Sc₄S₃N (#221); PBEsol; K0: 127 GPa
ordered Ta₀.₅Nb₀.₅C (#187); PBEsol; K0: 298 GPa
HfNbC₂ (#187); PET-OMAD-S (machine-learned potential); K0: 233 GPa
WRuSi (F-43m); LDA; K0: 252 GPa
B1 columbium carbide; PBEsol; K0: 322 GPa [measured: bulk modulus = 307 GPa (initial value from lattice parameter compression, shock-based marker pressure scale, high-pressure X-ray diffraction)]
zinc blende cadmium monosulfide (#216), under biaxial strain of +2.25% in the (110) plane; PBEsol; K0: 55 GPa [measured: unstrained CdS (hexagonal, P63mc): bulk modulus = 59 GPa (polycrystal, 293 K)]
AlWCAs (#156); PET-OMAD-S (machine-learned potential); K0: 146 GPa
Mg₂HgSSe₂ (#119); PET-OMat-S (machine-learned potential); K0: 47 GPa
ScYGaN₃ (#156); PBE; K0: 185 GPa
cadmoselite (cadmium(II) selenide); Stillinger-Weber (force field); K0: 54 GPa [measured: bulk modulus = 54 GPa (polycrystal, 298 K)]
AlBN₂ (#156), under biaxial strain of -2.4% in the (101̄0) plane; PBEsol; K0: 268 GPa
WC-type tantalum(III) nitride; PBEsol; K0: 365 GPa [measured: bulk modulus = 369 GPa (powder, synchrotron XRD in a diamond anvil cell to 41 GPa)]
elemental barium (#229); PET-OMAD-S (machine-learned potential); K0: 7 GPa [measured: bulk modulus = 9.4 GPa (experimental value quoted from the phonon study of Mizuki et al. 1985)]
cadmium germanium nitride (#166); PET-MAD-S 1.6 (machine-learned potential); K0: 197 GPa
4H-Au (P63/mmc); PBEsol; K0: 177 GPa [measured: Au (fcc, Fm-3m): bulk modulus = 173 GPa (293 K, adiabatic, from elastic moduli)]
ordered Cs₀.₂₅Rb₀.₇₅F (#221); PBEsol; K0: 28 GPa
K2MgZnF6 (Fm-3m); PET-OMAD-S (machine-learned potential); K0: 74 GPa
CaAl2Si2-type BaMg₂As₂ (#164); PBEsol; K0: 49 GPa
HfTi3N2 (Amm2); PET-OMat-S (machine-learned potential); K0: 192 GPa
RhCuAl2 (Fm-3m); PET-OMAD-S (machine-learned potential); K0: 156 GPa
Nb₄FeRu₃Sb₄ (#215); PBEsol; K0: 185 GPa
TaRhCo₂ (#123); PBEsol; K0: 278 GPa
calcium boride (#221); PBEsol; K0: 153 GPa [measured: bulk modulus = 170 GPa (powder, synchrotron XRD in a diamond anvil cell at room temperature)]
BGa₂AlN₄ (#111); PET-OMat-S (machine-learned potential); K0: 209 GPa